Ca2BiTaO6(20-25) slab (R3); r²SCAN; E_surf 1.04 J/m²
L21 ScPt2Sn; r²SCAN; calculated energy gap 0.00 eV
Al4Nb3O14 (P-1); r²SCAN; bulk elastic modulus 215 GPa
HfCu2As2(01-11) slab (P-3m1); r²SCAN; E_surf 0.52 J/m²
RbIn2Te4 (C2/m); r2SCAN+rVV10; bulk elastic modulus 18 GPa
CoSbTe(100) slab (P2_1/c), slab: large; RPBE; E_ads of COOH (RPBE) 0.05 eV; E_ads of HCOO (RPBE) -0.12 eV; E_ads(COOH) − E_ads(HCOO) (RPBE) 0.17 eV
Pd3In2P (Cmcm), (010) surface; r²SCAN (remark: on (010), O next to In, H to P); ΔE‡_diss(H2O*, r²SCAN) 0.72 eV; r2SCAN H2O(g) dissociative chemisorption barrier 0.18 eV; dissociative chemisorption energy of H2O with fragments on neighbouring sites at the r²SCAN level -0.46 eV; r2SCAN transition-state energy for H2O dissociation 0.18 eV
CaBe2As2 (Pnma); r2SCAN+rVV10; net magnetic moment μ 0.00 Bohr magnetons per atom
KLaTe2(10-14) slab (R-3m); r2SCAN+rVV10 (remark: about 0.5 eV less on a face of like energy); ionisation potential from a semi-local functional 4.94 eV; semilocal EA 3.02 eV
Na4B2O5 (C2/c); HSE06; net magnetic moment μ 0.00 Bohr magnetons per atom
Sr2SnSiN4 (P21); r²SCAN; net magnetic moment μ 0.00 Bohr magnetons per atom
Li2InTe2(20-21) slab (P-3m1); r²SCAN; E_surf 0.22 J/m²
RhIrP(100) slab (Fm-3m); r²SCAN; work function 4.96 eV
ThB2O5 (P2_1/c); PBE0; average volume per atom 10.1 Å3/atom; vs experiment: ThB2O5 (C2/c): volume = 12.59 Å³/atom (diffraction)
Rh2Se3 (Pbcn); r2SCAN+rVV10; net magnetic moment μ 0.00 Bohr magnetons per atom
In5O5(OH)Cl4 (Cmc2_1); optB86b-vdW; net magnetic moment μ 0.00 Bohr magnetons per atom
CmGe26Si26P (R3m); r²SCAN; formation energy from the elements 0.04 eV/atom
KRh6Ga4Te2 (P4/mmm); r2SCAN+rVV10; formation energy from the elements -0.67 eV/atom
CaLuHfN3 (P3_112); r²SCAN; formation energy from the elements -1.85 eV/atom
CuHgZnScTe4 (I-4); r²SCAN; average volume per atom 31.1 Å3/atom
Zr3Pd3CdAs2 (Imm2); HSE06; calculated energy gap 0.26 eV
La2ThAlC (P4/mmm); GGA-PBEsol; average volume per atom 26.3 Å3/atom
BaZr4N6 (C2/c); r²SCAN; bulk elastic modulus 138 GPa
Sr3CaCu9Zn12N3 (P4mm); r²SCAN; bulk elastic modulus 89 GPa